DFT results

| crystal | symmetry | system | measured | method | atomic volume [Å³/atom] |
|---|---|---|---|---|---|
| Sc2S2Se | P-3m1 | - | - | PET-OMat-S+D3(BJ) (machine-learned potential) | 27 |
| SnSi3O8 | P2/m | +1.5% uniaxial strain along [001] | - | r2SCAN | 9 |
| w-BN | - | +1.6% biaxial strain in the (10-10) plane | unstrained BN (F-43m): volume 5.91 Å³/atom (diffraction) | PBEsol | 6 |
| Cu₂TlSe₂ | #139 | - | - | PBEsol | 20 |
| SnHfSiO₆ | #3 | -3% uniaxial strain along [010] | - | PET-OMAD-S (machine-learned potential) | 20 |
| WMo₂Si₆ | #21 | - | - | r2SCAN | 13 |
| ScYO3 | R-3c | - | - | MACE-MPA-0 (machine-learned potential) | 15 |
| CsYTi₂O₆ | #123 | at 5 GPa | - | MACE-MPA-0 (machine-learned potential) | 12 |